First-principles data

GGA-PBEsol gives CuCrS2 (R3m) (under biaxial strain of +2% in the (0001) plane) a calculated band gap of 0.15 eV. Measurements on CuCrS2 (R3m) find a band gap of 0.83 eV (nanostructure, UV-vis-NIR absorption).

GGA-PBEsol gives Cu5Zn (P-3m1) (under biaxial strain of +1.2% in the (11-20) plane) a calculated band gap of 0.00 eV.